Q: What does DFT (LDA) give for YFe2Ga2C in #123?
A: The density of states within about 0.2 eV of the Fermi level is 0.638 states/eV per atom.

Q: What does B3LYP+SOC give for Na2SrSnCl6 in #146?
A: The theoretical band gap is 5.07 eV.

Q: What does DFT-r2SCAN give for InGa6As5Sb2 in #44 (+1% isotropic strain within the (001) plane) (remark: doubtful: the gap is so narrow that the bands may be crossed or inverted)?
A: The theoretical smallest direct gap is 0.117 eV.

Task: estimate the DFT-HSE06 result for wolframite InTaO4 in P2/c (-0.5% uniaxial strain along [010]).
Answer: theoretical band gap 5.32 eV

Q: What does HSE12s give for Y3InO in #221?
A: The density of states within about 0.2 eV of the Fermi level is 0.471 states/eV per atom.

Task: estimate the DFT (LDA) result for ThOsH6 in #166.
Answer: formation energy -0.55 eV/atom

Task: estimate the r2SCAN+SOC result for MgHfPd in #129.
Answer: density of states within about 0.2 eV of the Fermi level 0.524 states/eV per atom

Task: estimate the optB86b-vdW result for L21 NbRu2Al.
Answer: volume 14.6 Å³/atom
As measured, NbRu2Al (Fm-3m) has a volume of 14.43 Å³/atom (diffraction).

Q: What does DFT-PBEsol give for Cu3Au-type Pt3Pb?
A: The volume is 16.8 Å³/atom.
In the lab, Pt3Pb (Pm-3m) shows a volume of 16.71 Å³/atom (diffraction).

Task: estimate the DFT-r2SCAN result for AgCuMgSnTe4 in I-4.
Answer: volume 31.7 Å³/atom

Q: What does M11 give for CuAu-type copper gallium sulfide?
A: The theoretical smallest direct gap is 6.688 eV.
As measured, CuGaS2 (chalcopyrite, I-42d) has a band gap of 2.43 eV.

Task: estimate the SevenNet-l3i5 (machine-learned potential) result for Ti2SiC in #123.
Answer: volume 13.6 Å³/atom